DFT results

Q: What does r2SCAN meta-GGA give for Mn1 Mo1 O6 Te1 [P2$_1$2$_1$2, orthorhombic]?
A: The largest altermagnetic splitting is 0.08 eV, the mean altermagnetic splitting is 0.019 eV and the lead of the best altermagnetic order over the best other is 0.0 meV per magnetic atom.

Task: estimate the r2SCAN meta-GGA result for Co1 Cr2 Sc1 [Pmma, orthorhombic].
Answer: largest atomic moment 2.84 μB, magnetisation 0.05 T and size of the spin polarisation at Fermi level 20 %

Task: estimate the r2SCAN+U+rVV10 result for FeScSb2O6 [Immm].
Answer: formation energy -2.0 eV/atom

Q: What does r2SCAN+rVV10 give for Ge5 Te3 [R$\bar{3}$m, rhombohedral]?
A: The volume is 24 Å³/atom.

Q: What does r2SCAN meta-GGA give for C1 Sn5 [Pc, monoclinic]?
A: The volume is 31 Å³/atom.

Q: What does r2SCAN+rVV10 give for Br1 Cr1 Se1 [Pmmn, orthorhombic]?
A: The formation energy is -0.9 eV/atom.

Task: estimate the HSE06 hybrid DFT result for B7 Cl6 Co1 Mn1 Mo4 N7 Ni1 S7 Se1 [P$\bar{3}$, trigonal].
Answer: calculated least direct gap 1.76 eV

Task: estimate the HSE06 hybrid DFT result for Co2 Fe6 O20 P3 V1 [C2, monoclinic].
Answer: mean altermagnetic splitting in HSE06 0.261 eV

Q: What does r2SCAN+rVV10 give for Ba3MgTe4 [P21/m]?
A: The volume is 39 Å³/atom.

Q: What does r2SCAN meta-GGA give for the (201) face of Mn1 Mo3 [P4/mmm, tetragonal]?
A: The work function is 4.0 eV.

Q: What does r2SCAN meta-GGA give for Ge2 K1 Li1 [I$\bar{4}$2d, tetragonal]?
A: The density is 2.83 g/cm³ and the cohesive energy is 2.80 eV/atom.

Q: What does r2SCAN meta-GGA give for Ga3 Ge1 Y1 [P$\bar{1}$, triclinic]?
A: The formation energy is -0.5 eV/atom.

Task: estimate the r2SCAN meta-GGA result for PtHg [P63/mmc].
Answer: volume 21 Å³/atom
When PtHg (P4/mmm) is measured, the volume is 16.88 Å³/atom (diffraction).

Q: What does r2SCAN meta-GGA give for Cu1 O6 Sc3 [C2/m, monoclinic]?
A: The calculated band gap is 1.1 eV.

Q: What does r2SCAN meta-GGA give for Ga1 Sn1 V2 [P4/mmm, tetragonal]?
A: The formation energy is -0.1 eV/atom.

Q: What does r2SCAN meta-GGA give for the (121) face of B4 Fe2 V1 [Immm, orthorhombic]?
A: The surface energy is 2.3 J/m2.